Computed values

Ag2CuSnSe4 (I-4, No. 82) by SevenNet-l3i5 (machine-learned potential) => volume 26.5 Å³/atom
FeSi-type CoSi by HSE06 => volume 10.4 Å³/atom
HfBi2 (Pnma, No. 62) by PET-OMat-S (machine-learned potential) => volume 27.0 Å³/atom
Ga6PAs2Sb3 (P1, No. 1) by PBEsol (remark: doubtful: it relaxed to a cell whose proportions differ from the given one's by over 8%) => volume 25.1 Å³/atom
Ti2S3Te (P3m1, No. 156), at 2 GPa by optB88-vdW => volume 20.7 Å³/atom
SiAs (Pnnm, No. 58), at 8 GPa by HSE06 => volume 18.2 Å³/atom
CH4N2Se (P4/nmm, No. 129) by r2SCAN+D3(BJ) => volume 11.8 Å³/atom
Y4P3Bi (Pm-3m, No. 221), at 2 GPa by PET-MAD-S 1.6+D3(BJ) (machine-learned potential) => volume 24.2 Å³/atom
Rb2K2ZnP2 (R-3m, No. 166), +1.2% uniaxial strain along [1-100] by PET-OMat-S (machine-learned potential) => volume 37.4 Å³/atom
BaB6 (Pm-3m, No. 221) by MS0 => volume 11.0 Å³/atom [measured: volume = 11.11 Å³/atom (diffraction)]
CaSe2 (C2/c, No. 15) by MACE-MPA-0 (machine-learned potential) (remark: doubtful) => volume 26.2 Å³/atom
Sr4CaZn (P4/mmm, No. 123) by rev-vdW-DF2 => volume 42.1 Å³/atom
Co3NiCu2 (P4mm, No. 99) by PBEsol => volume 10.7 Å³/atom
Pd4Cd3Al (I4/mmm, No. 139) by HSE06 => volume 16.4 Å³/atom
RuPt4Ni3Si4 (Pm, No. 6) by r²SCAN => volume 12.9 Å³/atom
RuCu3Al5 (I-4m2, No. 119), -1.2% uniaxial strain along [100] by r²SCAN => volume 15.4 Å³/atom
Ba5V5O14 (P-3m1, No. 164), +0.5% biaxial strain in the (0001) plane by r²SCAN => volume 14.6 Å³/atom
Cu2CdGeS3Se (Cm) by r²SCAN => volume 20.6 Å³/atom
Sn13C (I-4m2, No. 119), at 1 GPa by r²SCAN => volume 31.5 Å³/atom
Au9CuAg2 (Cmmm, No. 65), at 16 GPa by PBEsol => volume 15.3 Å³/atom
Heusler NbCo2Sn by PBEsol => volume 14.1 Å³/atom [measured: volume = 14.56 Å³/atom (diffraction)]
YLuSb (P4/nmm) by r²SCAN => volume 27.2 Å³/atom
Pd2AuAgSn4 (P-3m1), +0.5% uniaxial strain along [0001] by HSE06 => volume 21.4 Å³/atom
MnAu3Mg (P21/m, No. 11) by PBEsol => volume 16.4 Å³/atom